Computed values

Q: What does r²SCAN give for ordered Ba0.25Ca0.75S (Cmmm, #65) (under +4.5% shear between [001] and [100])?
A: The frequency of the lowest Γ-point optical mode (negative values denote imaginary frequencies) is 85.07 cm⁻¹, the ε∞ (isotropic average) is 4.590 and the long-wavelength index of refraction (isotropic average) is 2.142.

Task: estimate the GGA-PBEsol result for Mo4GeC2Sb (P-6m2, #187).
Answer: D(E) averaged from about 0.2 eV below to about 0.2 eV above EF 0.537 states/eV per atom

Q: What does GW (G0W0@r2SCAN) give for BaNb2O6 (C2/m, #12) (-2.4% uniaxial deformation along [001], cell otherwise fixed)?
A: The computed min. direct gap is 5.546 eV.
When unstrained BaNb2O6 (C2221) is measured, the band gap is 3.77 eV (powder, diffuse reflectance).

Q: What does PET-MAD-S 1.6 (machine-learned potential) give for Be2SrAs2 (P-3m1, #164) (remark: without LO-TO splitting)?
A: The highest optical phonon frequency at Γ is 472 cm⁻¹.

Task: estimate the PET-OMAD-S (machine-learned potential) result for ordered GaP0.2Sb0.8 (Cm, #8).
Answer: B0 53 GPa

Task: estimate the HSE06+BSE result for SrC2-I ((001)-plane biaxial strain: -4.5%, cell clamped out of plane).
Answer: electron–hole binding energy of the lowest direct excitonic state 0.664 eV and refractive index at 589 nm including excitonic effects 2.077

Task: estimate the MACE-MPA-0+D3(BJ) (machine-learned potential) result for GaCl (C2/m, #12) (under +1.2% shear between [100] and [010]) (remark: doubtful: it relaxed to a cell whose proportions differ from the given one's by over 8%).
Answer: frequency of the lowest Γ-point optical mode (negative values denote imaginary frequencies) 74.77 cm⁻¹

Task: estimate the r²SCAN result for Li4OBr2 (I4/mmm, #139) (uniaxial [110] strain of +0.75%).
Answer: V/N 15.1 Å^3/atom